Calculated properties

DFT-PBEsol predicts that WMo$_{2}$Pt$_{6}$ in C2/m (-2.4% [001] uniaxial strain) has a density of states within about 0.2 eV of the Fermi level of 0.553 states/eV per atom, an energy relative to the unstrained cell of 14.18 meV/atom and a uniaxial stress, positive in tension of -12.62 GPa.
DFT-r2SCAN gives Cu$_{2}$STe in P3m1 a density of states within about 0.2 eV of the Fermi level of 0.716 states/eV per atom.
r2SCAN+rVV10 predicts that ZrPt$_{2}$Se$_{6}$ in P$\bar{3}$m1 (+2.4% (0001) biaxial strain) has a density of states within about 0.2 eV of the Fermi level of 0.144 states/eV per atom.
DFT-r2SCAN predicts that TiHfCN in R3m (on the lattice of TiTaCN) has a density of states within about 0.2 eV of the Fermi level of 0.273 states/eV per atom and a mean Fermi velocity of 7.218 10⁵ m/s.
DFT-PBE gives CdMgSTe in R3m a lowest optical phonon at the zone centre (negative if imaginary) of 52.54 cm⁻¹.
PBE+D3(BJ) predicts that WVSSe$_{3}$ in P3m1 has a density of 7.386 g/cm³, a mean distance to the nearest neighbour of 2.464 Å, a lattice constant a of 3.246 Å, a lattice constant c of 12.41 Å and a mean distance from the V site to its 6 nearest neighbours of 2.471 Å.
DFT-r2SCAN predicts that SmO in F$\bar{4}$3m (at 12 GPa) has a net moment of 3.0 μB/atom.
PET-OMAD-S (machine-learned potential) gives In$_{2}$Ga$_{5}$As$_{2}$Sb$_{5}$ in Cm a volume of 28 Å³/atom.
DFT-PBE predicts that VCoSi in F$\bar{4}$3m (+3% [001] uniaxial strain) (remark: doubtful) has a mean electronic relative permittivity of 28.83.
PET-OMat-S (machine-learned potential) gives Li$_{2}$GaScO$_{4}$ in C2/m a volume of 10 Å³/atom.
PBE+D3(BJ) gives ZnSiN$_{2}$ in R3m an elastic Debye temperature of 667.9 K.
DFT-PBE gives Tm$_{2}$YFe$_{13}$B$_{2}$ in P6/mmm an energy of formation of -0.2 eV/atom.
DFT (LDA) predicts that CoIn3Cu2 in P4mm (at 1.5 GPa) has a net moment of 0.0 μB/atom.
DFT-r2SCAN predicts that Cd$_{2}$AsH in P4/mmm (remark: without LO-TO splitting) has a top optical phonon of 551 cm-1.
DFT-PBE gives GaAl$_{2}$Sb$_{2}$As in Imm2 a density of 4.382 g/cm³, a mean distance to the nearest neighbour of 2.562 Å, a lattice constant a of 4.302 Å, a lattice constant b of 12.87 Å, a lattice constant c of 6.055 Å and a mean distance from the Sb site to its 4 nearest neighbours of 2.683 Å.
DFT-r2SCAN gives KSnAs in P63mc a computed band gap of 0.7 eV. In experiments on it, the optical gap is 0.65 eV (from a Tauc plot for an indirect gap, at an unstated temperature, by diffuse reflectance).
DFT-PBEsol gives ScGaO$_{3}$ in P6$_{3}$/mmc a mean electron mass of 0.37 m_e.
SevenNet-l3i5 (machine-learned potential) gives Na$_{6}$Se$_{2}$O$_{8}$FCl in Fm$\bar{3}$m a shear modulus (Hill average) of 20.11 GPa, a Young's modulus (Hill average) of 51.17 GPa, an elastic constant C11 of 60.76 GPa, an elastic constant C12 of 25.79 GPa, an elastic constant C44 of 22.08 GPa and a Poisson's ratio (Hill average) of 0.272.
DFT-r2SCAN gives cubic perovskite SrZrO$_{3}$ (at 4.5 GPa) a Poisson's ratio (Hill average) of 0.265, a longitudinal speed of sound in a polycrystal of 7.723 km/s, a transverse speed of sound in a polycrystal of 4.366 km/s and an elastic Debye temperature of 601.2 K. As measured, SrZrO3 (Pnma) at ambient pressure has a Poisson's ratio of 0.25.
DFT (LDA) gives Sn$_{3}$Ge$_{3}$Si$_{4}$ in Imm2 (+1.5% [010] uniaxial strain) a density of states within about 0.2 eV of the Fermi level of 0.068 states/eV per atom, an energy relative to the unstrained cell of 1.836 meV/atom and a uniaxial stress, positive in tension of 1.555 GPa.
DFT-PBEsol predicts that PtZrTaNbS8 in P2/m has a density of states within about 0.4 eV of the Fermi level of 0.425 states/eV per atom.
PBE0 gives Cd$_{2}$SeTe in P3m1 a computed smallest direct gap of 1.484 eV.
DFT-PBEsol gives Pb$_{3}$Se$_{2}$Te in C2/m (chemically ordered, Immm) a volume of 30 Å³/atom.
PET-OMat-S+D3(BJ) (machine-learned potential) predicts that SnGeSiN$_{4}$ in Cm has a volume of 10 Å³/atom.
DFT (LDA) predicts that Ga2TeS in R-3m has a volume of 21 Å³/atom.
DFT-PBEsol predicts that In$_{4}$Ga$_{3}$P$_{6}$As in Cm has a hole mass (harmonic mean over directions) of 0.133 m_e.
vdW-DF-C09 predicts that an isolated sheet of WSSe (uniaxially strained by +2% along a shortest lattice vector) has an electron affinity of 3.8 eV.
DFT (LDA) predicts that SnGeSi$_{4}$ in P3m1 has a volume of 22 Å³/atom.
HSEsol predicts that B2NP in Cm (remark: doubtful: it includes the strain energy of another functional's geometry) has an energy relative to the R3m order of -9.878 meV/atom.
revTPSS predicts that Cu2Te in Fm-3m (remark: doubtful: it includes the strain energy of another functional's geometry) has an energy of formation of 0.2 eV/atom. Experiment gives Cu2Te (phase not stated) a formation enthalpy of -41.8 kJ/mol, or -0.144 eV/atom (298.15 K).
DFT (LDA) predicts that Al2Pt in I4/mcm has a volume of 16 Å³/atom. When Al2Pt (Fm-3m) is measured, the volume is 17.20 Å³/atom (diffraction).
DFT-r2SCAN gives rock-salt SnP in Fm-3m a density of states within about 0.2 eV of the Fermi level of 0.303 states/eV per atom and a mean Fermi velocity of 14.40 10⁵ m/s.